Compound	Space group	System	observed	Theory	Volume [Å³ per atom]
Y2Co8GaAl	Cmmm	-	-	DFT (PBEsol)	13.7
MgSnSeTe	Ima2	-	-	DFT (PBE)	28.4
Li8IrO6	P63cm	-	-	MACE-MPA-0 (machine-learned potential)	10.0
AgCuGa2Se4	I-4	pressurized to 3 GPa	-	PET-OMAD-S (machine-learned potential)	21.9
TiRuTe	F-43m	-	-	MACE-MPA-0 (machine-learned potential)	19.5
C	Cmcm	-	C (Fd-3m): volume = 5.67 Å³/atom (303 K, diffraction)	DFT (PBE)	6.2
Hf2Li	I4/mmm	-	-	DFT (PBEsol)	20.3
GaAlNP	Pmc21	-	-	SevenNet-l3i5 (machine-learned potential)	15.2
BaSrHf2O6	P4/mmm	-1% biaxial strain in the (100) plane	-	DFT (PBEsol)	13.8
LuGaAl2O6	C2/m	-	-	PBE+D3(BJ)	11.7
rock-salt SnSb	-	-	volume = 28.79 Å³/atom (diffraction)	PET-OMat-S (machine-learned potential)	29.5
In5PAs4	I-4m2	(001) in-plane biaxial strain of +1.5%	-	GFN1-xTB (tight binding)	28.0
WC-type MoC	-	pressurized to 10 GPa	-	DFT (PBE)	10.1
Pb4SSeTe2	C2/m	-	-	DFT-LDA	29.3
BiBa2NbO6	P4/mmm	-	-	DFT (PBEsol)	15.6
LiIrF6	R-3	-	volume = 12.60 Å³/atom (diffraction)	vdW-DF-cx	12.6